MgCdGa4O8 (F-43m)
functional: GFN1-xTB (tight binding)
lowest zone-center optical phonon frequency (negative if imaginary): 66.80 cm⁻¹

TaWS4, sheet, biaxial strain ε_∥ = +1.2%
functional: DFT (PBE)
lowest zone-center optical phonon frequency (negative if imaginary): 111.4 cm⁻¹

rhombohedral LaBiAl2O6 (R32)
functional: DFT (PBE)
lowest zone-center optical phonon frequency (negative if imaginary): -87.64 cm⁻¹

trigonal GeSi3 (P3m1), biaxially strained by -3% in the (0001) plane
functional: GFN1-xTB (tight binding)
lowest zone-center optical phonon frequency (negative if imaginary): 73.14 cm⁻¹

monoclinic LiAg2 (P2/m)
functional: DFT (LDA)
lowest zone-center optical phonon frequency (negative if imaginary): 53.09 cm⁻¹

cubic CoAl3 (Pm-3m)
functional: MEAM (force field)
lowest zone-center optical phonon frequency (negative if imaginary): 190.2 cm⁻¹

trigonal Mg2PBr (P3m1), biaxially strained by -1.2% in the (0001) plane
functional: SevenNet-l3i5 (machine-learned potential)
lowest zone-center optical phonon frequency (negative if imaginary): 70.73 cm⁻¹

trigonal InGaAlP3 (P3m1), -2.25% strain along [1-100], no Poisson relaxation
functional: PET-OMAD-S (machine-learned potential)
lowest zone-center optical phonon frequency (negative if imaginary): 51.26 cm⁻¹

hexagonal PbGe3 (P-6m2)
functional: MACE-MPA-0 (machine-learned potential)
lowest zone-center optical phonon frequency (negative if imaginary): 24.49 cm⁻¹

CdCl2 (R-3m), +0.75% uniaxial strain along [1-100]
functional: DFT (LDA)
lowest zone-center optical phonon frequency (negative if imaginary): 143.4 cm⁻¹

AgTl (P4/mmm)
functional: DFT (PBE)
lowest zone-center optical phonon frequency (negative if imaginary): 72.86 cm⁻¹

rhombohedral MoRh (R-3m), biaxially strained by +2% in the (0001) plane
functional: DFT (PBE)
lowest zone-center optical phonon frequency (negative if imaginary): 98.48 cm⁻¹

TiSe2, sheet, lattice parameters set to SnSe2 values
functional: MACE-MPA-0 (machine-learned potential)
lowest zone-center optical phonon frequency (negative if imaginary): -55.05 cm⁻¹

orthorhombic Ti3Mo3Al4 (Amm2)
functional: PET-MAD-S 1.6 (machine-learned potential)
lowest zone-center optical phonon frequency (negative if imaginary): 116.3 cm⁻¹

monoclinic As2Se3 (C2/m)
functional: PBE+D3(BJ)
lowest zone-center optical phonon frequency (negative if imaginary): 53.97 cm⁻¹

trigonal SiGe (P3m1)
functional: PET-OMAD-S (machine-learned potential)
lowest zone-center optical phonon frequency (negative if imaginary): 59.75 cm⁻¹

trigonal Co2PtSi6 (P-3m1)
functional: MACE-MPA-0 (machine-learned potential)
lowest zone-center optical phonon frequency (negative if imaginary): 60.95 cm⁻¹

monoclinic Cd2Zn2SSe3 (Pm)
functional: SevenNet-l3i5 (machine-learned potential)
lowest zone-center optical phonon frequency (negative if imaginary): 32.66 cm⁻¹

tetragonal In2PAs (P-4m2)
functional: PET-OMAD-S (machine-learned potential)
lowest zone-center optical phonon frequency (negative if imaginary): 57.73 cm⁻¹

monoclinic Al4SbPAs2 (Pm), biaxially strained by -1% in the (001) plane
functional: DFT (PBEsol)
lowest zone-center optical phonon frequency (negative if imaginary): 50.03 cm⁻¹

B1 AlN, biaxially strained by +2% in the (111) plane
functional: DFT (PBEsol)
lowest zone-center optical phonon frequency (negative if imaginary): 418.3 cm⁻¹
direction-averaged optical dielectric constant: 5.288
mean long-wavelength refractive index: 2.300
optical birefringence (extraordinary minus ordinary): -0.031
measured: unstrained AlN (P63mc): electronic permittivity 4.6, refractive index 2.19 (at 589 nm)

tetragonal Pt6InSb (P4/mmm)
functional: PET-MAD-S 1.6 (machine-learned potential)
lowest zone-center optical phonon frequency (negative if imaginary): 61.21 cm⁻¹

GaP (R-3m), -1% biaxial strain in the (11-20) plane
functional: DFT (PBEsol)
lowest zone-center optical phonon frequency (negative if imaginary): 65.99 cm⁻¹

α-Na2MoO4, biaxially strained by +1.5% in the (111) plane
functional: DFT (PBE)
lowest zone-center optical phonon frequency (negative if imaginary): 103.4 cm⁻¹
direction-averaged optical dielectric constant: 2.838
mean long-wavelength refractive index: 1.685
optical birefringence (extraordinary minus ordinary): 0.000
measured: unstrained Na2MoO4 (Fd-3m): refractive index 1.714 (powder, at 589 nm, grain immersion)

3C-SiC (F-43m), +3% strain along [110], no Poisson relaxation
functional: DFT (PBE)
lowest zone-center optical phonon frequency (negative if imaginary): 728.5 cm⁻¹
direction-averaged optical dielectric constant: 7.108
mean long-wavelength refractive index: 2.666
measured: unstrained SiC (3C, F-43m): electronic permittivity 6.52 (300 K); unstrained SiC (zincblende, F-43m): refractive index 2.6

trigonal Ge3Si (P3m1), shear strain of +4.5% between the [0001] and [11-20] directions
functional: PET-OMat-S (machine-learned potential)
lowest zone-center optical phonon frequency (negative if imaginary): 63.68 cm⁻¹

tetragonal HfTiO4 (I-4m2), biaxially strained by +1.5% in the (001) plane
functional: DFT (PBE)
lowest zone-center optical phonon frequency (negative if imaginary): -195.5 cm⁻¹
direction-averaged optical dielectric constant: 5.428
mean long-wavelength refractive index: 2.330
optical birefringence (extraordinary minus ordinary): -0.139
measured: HfTiO4 (orthorhombic, Pbcn): refractive index 2.2 (film, at 550 nm, annealed, XPS Hf:Ti 0.38:0.62)

Au5Cu3Sn8 (P-3m1)
functional: PET-OMat-S (machine-learned potential)
lowest zone-center optical phonon frequency (negative if imaginary): 24.23 cm⁻¹

monoclinic Cu3In2ScO6 (C2/m)
functional: MACE-MPA-0 (machine-learned potential)
lowest zone-center optical phonon frequency (negative if imaginary): 76.14 cm⁻¹

rhombohedral Al4C3 (R-3m), biaxially strained by +1.2% in the (11-20) plane
functional: SevenNet-l3i5 (machine-learned potential)
lowest zone-center optical phonon frequency (negative if imaginary): 168.3 cm⁻¹

SbNbS4 (I-4)
functional: DFT (PBEsol)
lowest zone-center optical phonon frequency (negative if imaginary): -40.48 cm⁻¹

rhombohedral Al2TeSe (R3m)
functional: PBE+D3(BJ)
lowest zone-center optical phonon frequency (negative if imaginary): 54.40 cm⁻¹